{"compound": "As2 Co6 Mn2 P1", "space_group": "Pmmn, orthorhombic", "method": "PBE", "volume per atom [A^3/atom]": 12}
{"compound": "silicon dioxide", "space_group": "C2/c, monoclinic", "method": "rigid-ion Morse (force field)", "volume per atom [A^3/atom]": 13, "measured": "SiO2 (P3121): volume 12.58 Å³/atom (diffraction)"}
{"compound": "Hf3 Ni2 Si3", "space_group": "Cmcm, orthorhombic", "system": "(010)-plane biaxial strain: +1.6%", "method": "WC", "average DOS within approximately ±0.4 eV of the Fermi level [states/eV per atom]": 0.541}
{"compound": "BaSrNb2O6", "space_group": "Fm-3m", "method": "PBEsol", "remark": "doubtful: it includes the strain energy of another functional's geometry", "enthalpy of formation [eV per atom]": -2.9}
{"compound": "cubic strontium stannate", "space_group": "Pm-3m, cubic", "method": "PBEsol", "remark": "doubtful", "hole effective mass (harmonic mean over directions) [m_0]": 0.985}
{"compound": "Al2 B1 In1 P4", "space_group": "Pmm2, orthorhombic", "method": "HSE06@PBE", "theoretical E_gap [eV]": 1.3}
{"compound": "zinc metasilicate", "space_group": "Cm, monoclinic", "method": "SevenNet-l3i5 (machine-learned potential)", "volume per atom [A^3/atom]": 11, "measured": "ZnSiO3 (C2/c): volume 11.05 Å³/atom (diffraction)"}
{"compound": "As2 Ga7 P4 Sb1", "space_group": "R3m, rhombohedral", "system": "+0.75% uniaxial strain parallel to [0001]", "method": "PBE", "elastic strain energy [meV atom⁻¹]": 0.480, "uniaxial stress (+ tensile, − compressive) [GPa]": 0.940}
{"compound": "Ir1 O5 W1", "space_group": "Amm2, orthorhombic", "system": "+2% axial strain along [010] at fixed cross-section", "method": "PBE", "average DOS within approximately ±0.2 eV of the Fermi level [states/eV per atom]": 0.259}
{"compound": "Al1 As2 In2 Sb1", "space_group": "Imm2, orthorhombic", "method": "HSE06", "theoretical smallest valence-to-conduction band gap at the same k-point [eV]": 0.686}
{"compound": "Rb2Sn2O3", "space_group": "R-3m", "system": "+1% biaxial strain in the (0001) plane", "method": "PBE", "unit-cell edge length a [Å]": 6.300, "lattice parameter c [Å]": 15.30, "calculated density [g/cc]": 4.321, "average nearest-neighbor distance [Å]": 2.392, "shortest O nearest-neighbour distance [Å]": 2.092, "longest O–neighbour distance in the first coordination sphere [Å]": 2.092, "measured": "unstrained Rb2Sn2O3 (R-3m): a = 6.086, c = 15.101 Å (diffraction)"}
{"compound": "Mn2 Mo1 Si1", "space_group": "Fm-3m, cubic", "method": "PET-OMat-S (machine-learned potential)", "enthalpy of formation [eV per atom]": -0.3}
{"compound": "Ca1 O4 Sr1 Ti1", "space_group": "I4mm, tetragonal", "method": "PBE", "remark": "doubtful", "CBM effective mass [m_0]": 0.62}
{"compound": "ordered In0.75Ga0.25Se0.75S0.25", "space_group": "P3m1, trigonal", "system": "+6.75% [1-100]/[0001] shear strain", "method": "HSE06", "theoretical smallest valence-to-conduction band gap at the same k-point [eV]": 1.302}
{"compound": "lanthanum sesquisulfide", "space_group": "Pnma, orthorhombic", "system": "(001)-plane biaxial strain: +0.5%", "method": "PET-OMat-S (machine-learned potential)", "volume per atom [A^3/atom]": 25, "measured": "unstrained La2S3 (Pnma): volume 25.78 Å³/atom (diffraction)"}
{"compound": "Cu5 Ir1 Ti3 W1", "space_group": "Amm2, orthorhombic", "method": "PET-MAD-S 1.6 (machine-learned potential)", "remark": "without LO-TO splitting", "highest optical phonon frequency at Γ [cm^-1]": 279}